Computed values

According to PET-OMat-S (machine-learned potential), AlGa2In2P5 in Cm (remark: without LO-TO splitting) has a highest Γ-point phonon frequency of 408 cm-1.
As measured, Ga0.75Al0.25As (alloy, F-43m) has a band gap of 1.81 eV (film, 300 K, direct, reflectivity). At the PBE0@PBE level, the (010) surface plane of ordered Ga0.75Al0.25As in Cm (9.9 Å thick) shows a calculated direct band gap of 2.884 eV.
At the HSE level, the (10-10) surface of Mg2ZnO3 in P-3m1 (5.2 Å film) shows a calculated energy gap of 2.72 eV.
According to GGA-PBEsol, the (111) surface plane of AuCu3-type In3Y (5.3 Å thick) has a γ_surf of 0.89 J m⁻².
At the GGA-PBEsol level, a neutral Sb vacancy (5-fold site) in CuZr2Sb3 in P-4m2 (24-atom cell) shows an average outward displacement of the defect's nearest neighbors of 0.031 Å and a maximum atomic displacement in the host lattice of 0.084 Å.
At the r²SCAN level, BiO3Rb in Pm-3m shows a V/N of 15.4 Å3/atom.
At the PBE+D3(BJ) level, a substitutional Si impurity at the Ga site (site 3 of 4) in ordered GaSe0.75S0.25 in P3m1 (1-in-16 replacement) (remark: doubtful) shows a substitutional energy of 1.66 eV.
According to RPBE, a 2D sheet of S2Ti in P-3m1 (2-layer) (remark: doubtful) has a density of electronic states g(E) within roughly 0.2 eV on either side of the Fermi level of 0.135 states/eV per atom.
According to DFT-LDA, a neutral H interstitial defect in LiN3Si2 in Cmc21 (pure-element reservoirs, 36-atom supercell) (remark: doubtful: it includes the strain energy of another functional's geometry) has an E_f of 2.81 eV.
According to r²SCAN, the (110) surface plane of Cs2F3H3Pt in Fmm2 (12.4 Å thick) has an E_vac − E_CBM of 2.78 eV.
According to GGA-PBEsol, Zn substituting for Al in MgInAlO4 in R3m (1 in 4) has a unit-cell edge length a of 3.314 Å, a unit cell dimension c of 25.08 Å, a mean dopant–neighbour distance over the 5 closest atoms of 1.997 Å and a relative change in mean atomic volume of 1.412 %.
According to GGA-PBE, SnGeO4 in Pmn21 has a V/N of 11.2 Å3/atom.
According to GGA-PBEsol, the (110) surface plane of CNNb2 in P4/mmm (8.8 Å thick) has a γ_surf of 1.57 J m⁻².
At the WC level, the (10-10) surface plane of Al5GaN6 in P31m (9.4 Å thick) (remark: doubtful: it includes the strain energy of another functional's geometry) shows a γ_surf of 2.60 J m⁻².
According to optB88-vdW, the (001) surface plane of η-AuSn4 in Ccce (13.0 Å thick) has a calculated energy gap of 0.00 eV.
At the GGA-PBE level, LiN3Na2O6 in Imm2 shows a calculated energy gap of 2.24 eV.
According to r²SCAN, the (100) surface plane of AlAs2In2Sb in Imm2 (4.4 Å thick) has an ionization potential (IP) of 5.33 eV.
At the DFT-LDA level, a (001) slab of MnTe2 (about 8 Å thick, with tin in place of the outermost manganese) shows a total magnetic moment per atom of 0.33 μB per atom.
According to GGA-PBEsol, a substitutional In impurity at the Sn site (site 2 of 2) in Ag3Cu3Sn2 in Pm (25% In doping) has a unit-cell edge length a of 4.885 Å, a b lattice parameter of 4.456 Å, a unit cell dimension c of 5.884 Å, a mean dopant–neighbour distance over the 12 closest atoms of 2.872 Å and a relative change in mean atomic volume of -0.660 %.
At the RPBE level, CoCu3 in P4/mmm shows a total magnetic moment per atom of 0.41 μB per atom.
At the PET-OMat-S (machine-learned potential) level, the (110) surface plane of Al2CuMn in P4/mmm (5.9 Å thick) shows a γ_surf of 1.50 J m⁻².
In the lab, the (110) surface of GaP (F-43m) shows an ionisation energy of 5.95 eV ((110) face). According to revPBE, the (110) surface plane of cubic GaP (9.7 Å thick) has an ionization potential (IP) of 5.31 eV.
At the PBE+D3(BJ) level, a sheet of Bi2InSb3Te9 in Cm (2 layers) (remark: doubtful) shows an ionization potential (IP) of 4.97 eV.
According to DFT-LDA, Mg2Zn in C2/c has a density of electronic states g(E) within roughly 0.2 eV on either side of the Fermi level of 0.297 states/eV per atom.
At the GGA-PBE level, a neutral Al vacancy (site 5 of 5) in ordered AlP0.2As0.8 in R3m (pure-element reservoirs, 30-atom supercell) shows an E_f of 4.09 eV.
At the GGA-PBEsol level, NbO4Ru in F222 shows a largest local spin magnetic moment μ_spin of 0.159 Bohr magnetons.
Experimentally, AgBiS2 (R-3m) has a = 4.07, c = 19.06 Å (β, matildite). Experimentally, AgBiS2 (phase not stated) has a density of 7.02 g/cm³ (300 K, X-ray density). According to GGA-PBEsol, AgBiS2 in R-3m has a unit-cell edge length a of 3.989 Å, a unit cell dimension c of 18.48 Å, a crystal density of 7.450 g/cm^3, a mean NN distance of 2.744 Å and a shortest interatomic distance d_min of 2.717 Å.
In the lab, PbTe (Fm-3m) shows a formation enthalpy of -68.6 kJ/mol (altaite, 298.15 K). According to GGA-PBEsol, rock-salt PbTe in Fm-3m has an enthalpy of formation of -0.38 eV per atom.
According to GGA-PBE, BiSbSe3 in Pnma has a unit-cell edge length a of 12.63 Å, a b lattice parameter of 4.096 Å, a unit cell dimension c of 11.61 Å, a crystal density of 6.278 g/cm^3, a mean NN distance of 2.730 Å and a shortest interatomic distance d_min of 2.620 Å.
According to PBE0@PBE, the (010) surface of PbZnS2 in Cm (3.8 Å film) (remark: doubtful: the cells may differ in a second way, such as a distortion that only some of them made, so their differences needn't come from the stated change) has a calculated energy gap of 4.24 eV.
At the GGA-PBEsol level, the (11-20) surface plane of Sc2Y in R-3m (8.4 Å thick) shows a mean NN distance of 3.141 Å, a geometric slab thickness excluding atomic radii of 6.881 Å and a shortest interatomic distance d_min of 3.040 Å.
As measured, CaCl2 (Pnnm) has a formation enthalpy of -795.7 kJ/mol (298 K, experimental value from the JANAF tables). According to LAK, hydrophilite (CaCl2) (remark: doubtful: it includes the strain energy of another functional's geometry) has an enthalpy of formation of -2.81 eV per atom.